Computed values

Q: What does HSE give for ZrTi2SrO6 [P4/mmm]?
A: The calculated electronic band gap is 0.0 eV.

Q: What does GGA-PBE give for ordered Hf0.5Zr0.5Se2 [I-4m2] (+3% axial strain along [001] at fixed cross-section)?
A: The calculated electronic band gap is 0.2 eV.

Task: estimate the DFT-LDA result for a freestanding sheet of Si3H.
Answer: calculated electronic band gap 0.7 eV

Task: estimate the GGA-PBE result for SnCsClI2 [P4/mmm].
Answer: calculated electronic band gap 0.5 eV

Q: What does HSE06@PBE give for Zr2PbSrO6 [Pmm2]?
A: The calculated electronic band gap is 4.7 eV.

Task: estimate the GGA-PBE result for AuAgSn3 [C2] (+3.6% shear strain between [001] and [010]).
Answer: calculated electronic band gap 0.0 eV

Task: estimate the DFT-LDA result for 1T-HfS2 (+2% axial strain along [1-100] at fixed cross-section).
Answer: calculated electronic band gap 0.8 eV
Experiment gives unstrained HfS2 (1T octahedral layered, P-3m1) a band gap of 1.96 eV.

Q: What does r²SCAN+D3(BJ) give for GaOsCa2O6 [Fm-3m] (remark: not the ground state)?
A: The calculated electronic band gap is 0.7 eV.

Task: estimate the r²SCAN+rVV10 result for Sn2NbS3Se3 [P3m1].
Answer: calculated electronic band gap 0.0 eV

Task: estimate the HSE06@PBE result for Ga8Se5S3 [Cm] (-3.6% biaxial strain in the (100) plane, other dimensions held).
Answer: calculated electronic band gap 2.2 eV

Q: What does GGA-PBEsol give for 2H-WTe2?
A: The calculated electronic band gap is 0.8 eV.
As measured, WTe2 (1T' monolayer, Pmn21) has a band gap of 0.06 eV (monolayer, film, doped, ARPES).

Task: estimate the r²SCAN result for NiFe [P4/nmm] (-1% biaxial strain in the (110) plane).
Answer: calculated electronic band gap 0.0 eV